DFT results

We ran PET-MAD-S 1.6 (machine-learned potential) on tetragonal Rb2GeClBr5 (#107) and found that its volume is 32 Å³ per atom.

When orthorhombic NiLaO3 (#74) (biaxial ε∥ = -3%, (001) plane) is calculated with PET-OMat-S (machine-learned potential), the energy relative to the unstrained cell is 17.28 meV/atom and the mean in-plane stress, positive in tension is -8.306 GPa.

We ran MACE-MPA-0 (machine-learned potential) on tetragonal SnCu2BaGe (#107) (biaxial ε∥ = +1.2%, (001) plane) and found that its volume is 23 Å³ per atom.

Experiment gives GeS0.5Se0.5 (alloy, Pnma) a band gap of 1.28 eV (optical absorption). When orthorhombic ordered GeS0.5Se0.5 (#31) is calculated with rev-vdW-DF2, the calculated band gap is 0.8 eV.